Calculated properties

formula; symmetry; system; functional; remark; calculated band gap Eg [eV]; measured
SbS; Cm; -; rev-vdW-DF2; -; 0.00; -
LiYF4; I41/a; (101) face, 9.3 Å film; DFT-PBEsol; doubtful: the cell's symmetry or starting geometry may have kept it from a lower structure; 6.67; bulk LiYF4 (I41/a): optical gap = 10.7 eV (single crystal, reflection spectra)
HfPd5In4; P4/mmm; (110) face, 4.7 Å film; HISS; -; 0.00; -
Sc5GeS5; -; (100) film, about 11 Å thick (on the ordered crystal's own axes); DFT-HSE06; -; 0.00; -
MgSc5Ir4; P4/mmm; (110) surface, 8.9 Å film; DFT-HSE06; -; 0.00; -
Bi3Se3O; P63/m; (0001) surface, 12.1 Å film; DFT-r2SCAN; -; 0.00; -
Au2Ag3; C2/m; (001) face, 13.6 Å film; DFT-r2SCAN; -; 0.00; -
Ti2O3; Pbcn; -; WC; -; 0.00; Ti2O3 (phase not stated): band gap = 0.2 eV (semiconducting phase below 390 K)
ordered In0.8Al0.2P0.4Sb0.6; Imm2; (010) face, 6.6 Å film; DFT-HSE06; -; 0.37; -
Fe2PdAl2B2; Cmmm; (100) face, 4.3 Å film; DFT-HSE06; -; 0.00; -
Hf5In; P4/mmm; (110) face, 4.4 Å film; DFT-HSE06; -; 0.00; -
TeSe2; R-3m; sheet, 2 layers; HSE06+D3; -; 0.73; -
ZrO2; Pbcn; -; DFT-HSE06; -; 5.98; ZrO2 (phase not stated): band gap = 5.8 eV (indirect)
Mg3BN3; P4/mmm; -; DFT-HSE06; -; 1.35; -
NiBi3; Pnma; (010) surface, 6.1 Å film; DFT-r2SCAN; -; 0.00; bulk NiBi3 (Pnma): band gap = 0 eV (a metal, no gap)
WRhPt; Imm2; -; TM; -; 0.00; -